| Crystal | Symmetry | Case | Functional | Remark | Result | experiment |
|---|---|---|---|---|---|---|
| AgGa2 | P4/mmm | - | r2SCAN+rVV10 | - | magnetization M 0.00 μB/atom | - |
| indium tungsten oxide In6WO12 | R-3 | - | r2SCAN+rVV10 | - | V/N 12.2 Å³ per atom | volume = 12.19 Å³/atom (diffraction) |
| Al4 As1 Sb3 | P-43m | - | r2SCAN+rVV10 | - | calculated bandgap 1.14 eV | - |
| NbSe2Cl2 | P-1 | - | evGW0 from r2SCAN | - | smallest direct gap from eigenvalue self-consistent GW0 2.39 eV | - |
| Ge1 Sc4 Se3 | I4/mmm | - | r²SCAN | - | V/N 20.5 Å³ per atom | - |
| antiperovskite Ca3SnO | Pm-3m | - | HSE | - | calculated bandgap 0.38 eV | - |
| Ge4 Se6 Si1 | P1 | without spin polarization | r2SCAN+rVV10 | - | calculated bandgap 1.20 eV | - |
| zinc vanadium nitride Zn2VN3 | Cmc21 | - | r²SCAN | - | bulk modulus B0 171 GPa | - |
| C4 O3 Zr8 | R-3m | (0001) surface plane, slab: large | r²SCAN | - | r2SCAN-calculated adsorption energy E_ads for CO -3.169 eV | - |
| PrLuO3 perovskite | - | - | r²SCAN | - | D_calc 8.34 g/cm3; decomposition energy (negative if stable) 1 meV atom⁻¹ | - |
| chalcopyrite BeSiAs2 | - | - | r2SCAN, without spin-orbit coupling, over all directions | - | electron effective mass 0.34 m_e | - |
| post-perovskite CaIrO3 | - | (010) surface plane, slab: large | r²SCAN | - | adsorption energy E_ads of H at the r2SCAN level -0.89 eV; r2SCAN-calculated adsorption energy E_ads for CH3 0.65 eV; E_ads(H) − E_ads(CH3) (r²SCAN) -1.54 eV | - |
| intermetallic Sm2Pd2In | P4/mbm | - | r²SCAN | - | rigidity modulus 32 GPa; Young's modulus E 86 GPa | - |
| YCu4Ga | Cmmm | (131) surface | r²SCAN | - | vacuum work function 4.00 eV | - |
| NaBaSn | Imm2 | - | HSE06 with spin-orbit coupling | - | calculated bandgap 0.07 eV | - |
| intermetallic ScIrCu | Imma | (112) surface plane | r²SCAN | - | vacuum work function 4.04 eV | - |
| wurtzite BeO | - | - | HSE | - | Nv*K* (electrons, HSE06) 1; HSE06 conduction-band effective mass in the light-mass direction 0.54 m_e; HSE06 electron effective mass along the heaviest direction 0.62 m_e; assured HSE06 conduction-band complexity factor 1; assured electron density-of-states effective mass (HSE06) 0.59 m_e; smallest vertical energy difference, up to 5 eV, between the electron band and the next band near the conduction band edge in HSE06 4.02 eV | - |
| potassium sulfide K2S5 | P212121 | - | r2SCAN+rVV10 | - | magnetization M 0.00 μB/atom | - |
| scheelite-type PbWO4 | - | (123) surface plane | r²SCAN | - | surface energy γ 0.35 J m-2 | - |
| calcium magnesium oxide Ca2MgO3 | P-3m1 | interstitial strontium | the study of a defect (r2SCAN, against HSE06's band edges) | - | defect formation energy E_f (EF at midgap, most favorable chemical potentials) 4.87 eV; formation energy of the interstitial with the Fermi level at midgap, referenced to the pure element 4.75 eV | - |
| titanium gallium carbide Ti3GaC | Pm-3m | (110) surface plane | r²SCAN | - | surface energy γ 2.41 J m-2 | - |
| zinc arsenide ZnAs | Pbca | - | HSE | - | calculated direct band gap 1.39 eV; calculated electronic band gap Eg with SOC included 0.90 eV | band gap = 0.9 eV (diffuse reflectance) |
| Pd7Se2 | P21/c | - | r²SCAN | - | D_calc 10.54 g/cm3; decomposition energy (negative if stable) 17 meV atom⁻¹; crystal binding energy relative to isolated atoms 3.92 eV atom⁻¹; N(EF) 0.47 per eV per atom | - |
| Cd4 Se3 Te1 | Pmm2 | neutral cadmium vacancy defect | r2SCAN+rVV10 | - | net moment change per monovacancy (ΔM_vac) 0.00 μ_B | - |
| barium strontium calcium fluoride BaSr2Ca2F10 | R-3m | - | r²SCAN | - | rigidity modulus 32 GPa; Young's modulus E 85 GPa | - |
| intermetallic Ti3Pd12Cd | P4/mmm | - | BEEF-vdW | - | D_calc 10.07 g/cm3; N(EF) 0.36 per eV per atom | - |
| CoTiO3 | R-3 | (10-17) surface | r²SCAN | - | surface energy γ 0.98 J m-2 | - |
| Pr2Ni2Cd | Cmmm | - | r²SCAN | - | D_calc 7.60 g/cm3; decomposition energy (negative if stable) -19 meV atom⁻¹; N(EF) 0.69 per eV per atom | - |
| intermetallic Pb5Bi4 | C2/m | - | r2SCAN+rVV10 | - | E_form 0.06 eV atom⁻¹ | - |
| nickel tin sulfide NiSnS | Pca21 | - | r2SCAN+rVV10 | - | bulk modulus B0 114 GPa | - |
| As1 Te3 Zr3 | P21/m | (001) surface plane | r²SCAN | on (001), next to Zr | dissociative chemisorption energy of H2O with fragments on neighbouring sites at the r²SCAN level -0.18 eV | - |
| lanthanum ruthenium chloride La4Ru2Cl | R-3m | - | r2SCAN+rVV10 | - | E_form -0.77 eV atom⁻¹ | - |